First-principles data

We ran PET-OMAD-S+D3(BJ) (machine-learned potential) on CaZn2PBr3 (Pm) and found that its formation energy from the elements is -1.1 eV per atom.
When chalcopyrite InAuTe2 is calculated with PBEsol+D3, the formation energy from the elements is 0.0 eV per atom.
We ran GGA-PBEsol on RbAg2PS4 (I-42m) and found that its formation energy from the elements is -0.5 eV per atom.
We ran MACE-MPA-0+D3(BJ) (machine-learned potential) on ZrTiSe4Br4 (C2) and found that its formation energy from the elements is -1.2 eV per atom.
When Ti2SbP (P63/mmc) is calculated with HSE, the formation energy from the elements is -1.0 eV per atom.
When HfAg2BaSe3S (P1) is calculated with r²SCAN, the formation energy from the elements is -1.2 eV per atom.
When WZn2MgAs4 (I-42m) is calculated with DFT-LDA (remark: doubtful: it includes the strain energy of another functional's geometry), the formation energy from the elements is 0.1 eV per atom.
We ran PET-MAD-S 1.6 (machine-learned potential) on Zn4Si (Im-3m) and found that its formation energy from the elements is 0.4 eV per atom.
When CuScCaTe3 (P21/m) is calculated with r²SCAN, the formation energy from the elements is -1.3 eV per atom.
We ran HSE on In2GaSb3 (I-4m2) (remark: doubtful: it includes the strain energy of another functional's geometry) and found that its formation energy from the elements is -0.2 eV per atom.
When Ta3Mo3Pt2 (R32) is calculated with HSE, the formation energy from the elements is -0.4 eV per atom.
We ran DFT-LDA on SnCu2Ni (Amm2) (remark: doubtful: it includes the strain energy of another functional's geometry) and found that its formation energy from the elements is 0.0 eV per atom. Experimentally, SnCu2Ni (alloy, Fm-3m) has a formation enthalpy of -0.1461 eV/atom (298 K, tin solution drop calorimetry).